At the SevenNet-l3i5+D3(BJ) (machine-learned potential) level, GaIn3Se3S (space group P3m1, no. 156) shows a single-crystal elastic constant C44 of 6.47 GPa. At the DFT (LDA) level, In2PI (space group P3m1, no. 156) (1.5 GPa) shows an atomic volume of 26.0 Å3/atom. At the DFT-PBE level, Zr2HfCN2 (space group C2, no. 5) (uniaxially strained by +3.6% along [010], zero transverse strain) shows a DOS near E_F (about ±0.4 eV) of 0.281 states/eV per atom, a strain energy of 20.39 meV per atom and a σ (uniaxial, tension positive) of 14.35 GPa. According to DFT (LDA), In2GaP3 (space group I-4m2) has an atomic volume of 23.0 Å3/atom. At the DFT-PBEsol level, monoclinic InGaO3 (space group C2/m) shows an atomic volume of 11.8 Å3/atom. When InGaO3 (P63/mmc) is measured, the volume is 11.42 Å³/atom (diffraction). At the DFT-PBE level, Cs2GeI6 (space group Fm-3m, no. 225) shows a wavenumber of the lowest-lying optical phonon at the Brillouin zone centre (negative if imaginary) of 12.96 cm⁻¹. According to MACE-MPA-0 (machine-learned potential), SrAl2PbO6 (space group P4/mmm) has an atomic volume of 11.3 Å3/atom. According to MACE-MPA-0 (machine-learned potential), Cd6B2C3O3 (space group Pmm2) has a ΔH_f of 0.01 eV/atom. According to HSE06@PBE, Al3In3PAs5 (space group P3m1, no. 156) ((0001) biaxial strain, ε_∥ = +3%, ε_⊥ = 0) has a calculated band gap of 1.09 eV. According to DFT-PBEsol, SiO2 (space group Pccn, no. 56) (remark: doubtful) has a hole effective mass (harmonic mean over directions) of 2.295 m_e. According to DFT-PBEsol, HfZrGe2 (space group Immm, no. 71) has a calculated band gap of 0.00 eV. At the optB86b-vdW level, SnTiSr2O6 (space group Pmm2, no. 25) (lattice parameters set to Ba2TiSnO6 values) (remark: doubtful) shows a hole effective mass (harmonic mean over directions) of 1.202 m_e.